DFT results

Ca2ZnN2 (I4/mmm) was studied in PET-MAD-S 1.6 (machine-learned potential), where its mean atomic volume equals 15.9 Å³ per atom. When Ca2ZnN2 (I4/mmm) is measured, the volume is 16.26 Å³/atom (diffraction). Within RPBE, ZnGeN2 (No. 160) is found to have a mean atomic volume of 12.5 Å³ per atom. Experimentally, ZnGeN2 (Pna21) has a volume of 11.40 Å³/atom (diffraction). magnesium cadmium mercury selenide (Mg3Cd4HgSe8) (No. 6) was studied in DFT (LDA), where its mean atomic volume equals 26.7 Å³ per atom. Within SevenNet-l3i5 (machine-learned potential), HfTaNiSi2 (I-4m2) is found to have a mean atomic volume of 15.8 Å³ per atom. VMn2Sn (Fm-3m) was studied in DFT-PBEsol (remark: doubtful), where its mean atomic volume equals 13.1 Å³ per atom. gallium aluminum nitride (GaAlN2) (No. 31) (uniaxial strain ∥ [100]: +2.4%) was studied in DFT-PBE, where its mean atomic volume equals 11.3 Å³ per atom. CoPdCu intermetallic (No. 164) (-1.5% (0001) biaxial strain) was studied in DFT-PBEsol, where its mean atomic volume equals 12.1 Å³ per atom. MoNi2Cu intermetallic (No. 187) was studied in PET-OMat-S (machine-learned potential), where its mean atomic volume equals 12.5 Å³ per atom.